DFT results

When AlB2-type vanadium diboride is calculated with PBEsol+DMFT, the largest local d moment surviving at long times in the paramagnet is 0.139 Bohr magnetons, the largest equal-time local magnetic moment of any d shell is 1.762 Bohr magnetons and the quasiparticle mass enhancement is 1.186. When Ga2AlAsSb2 (space group P3m1) is calculated with PET-OMat-S (machine-learned potential), the formation energy is -0.2 eV/atom. We ran DFT (r2SCAN) on SrHfO3 (strontium hafnate) (space group Cmcm) ((001) plane strained biaxially by -2%) and found that its total (electronic + ionic) dielectric constant is 34. When unstrained SrHfO3 (orthorhombic perovskite, Pnma) is measured, the static permittivity is 26.2 (300 K, parallel-plate capacitance). When Cd4S3Te (space group P3m1) is calculated with DFT (r2SCAN), the lowest zone-center optical phonon frequency (negative if imaginary) is 25.08 cm^-1, the mean κ_lat (T = 300 K) is 4.038 W/mK, the phonon thermal conductivity along the c-axis at 300 K is 2.907 W/mK and the directionally averaged lattice thermal conductivity at 300 K without isotope scattering is 4.137 W/mK. We ran evGW@r2SCAN on KLi2F3 (space group I4/mmm) (lattice fixed to that of RbLi2F3) and found that its calculated direct band gap is 12.68 eV. We ran DFT (r2SCAN) on YLu3Sb2Te2 (space group Cm) and found that its electronic density of states near the Fermi level (within about 0.2 eV) is 0.397 states/eV per atom. When Hf2CS MAX phase is calculated with WC, the formation energy is -1.4 eV/atom. We ran DFT (PBEsol) on ZnSe (zinc selenide) (+2.25% shear deformation between [110] and [001]) and found that its calculated electronic band gap is 1.2 eV. In experiments on unstrained ZnSe (F-43m), the band gap is 2.8 eV (bulk).